Computed values

Calculations on Ti3ZrSi3Ge [No. 6] (shear strain of +5.4% between the [100] and [010] directions) with GGA-PBEsol yield a DOS within ~0.2 eV of EF of 0.388 states/eV per atom, an E(ε) − E(0) of 11.79 meV per atom and a shear component of the stress tensor of 4.445 GPa. Experiment gives unstrained Mg2PN3 (Cmc21) a volume of 10.87 Å³/atom (diffraction). With r²SCAN, we obtain for wurtzite-derived Mg2PN3 (ε_[001] = -0.75%, uniaxial) a volume of 10.7 Å³/atom. Calculations on TaWB (tantalum tungsten boride) [No. 127] with MACE-MPA-0 (machine-learned potential) yield a formation energy from the elements of -0.44 eV atom⁻¹. Calculations on Cu2CdSnSeS3 [P1] with SevenNet-l3i5 (machine-learned potential) yield a wavenumber of the lowest-lying optical phonon at the Brillouin zone centre (negative if imaginary) of 55.36 cm^-1. With rSCAN, we obtain for LaCrC2 (lanthanum chromium carbide) [No. 38] a DOS within ~0.2 eV of EF of 0.323 states/eV per atom, an average Fermi velocity of 4.000 10⁵ m/s, an electron spin polarization in an energy window around EF of 19.06 % and a maximum local spin moment of 1.871 μ_B. With GGA-PBEsol, we obtain for CaMoF6 (calcium molybdenum fluoride) [No. 225] a DOS within ~0.2 eV of EF of 0.918 states/eV per atom, an electron spin polarization in an energy window around EF of 100 % and a maximum local spin moment of 1.679 μ_B. With GW (G₀W₀@HSE06), we obtain for HfAl2F8 (hafnium aluminum fluoride) [No. 12] (+2% (010) biaxial strain, out-of-plane dimension fixed) a calculated electronic band gap of 6.64 eV. Calculations on Ni3Au4 [I4/mmm] (spins alternating (110) planes) with r²SCAN yield a net magnetization of 0.00 μ_B/atom.